Computed values

[DFT-PBEsol] Ni (Fm-3m): cell volume per atom = 10.4 Å3/atom [lab value: volume 10.94 Å³/atom (diffraction)]
[BEEF-vdW] ScAlO3 perovskite (Pnma): compression modulus = 202 GPa [lab value: bulk modulus 218 GPa (isothermal equation of state from diffraction to 5.2 GPa)]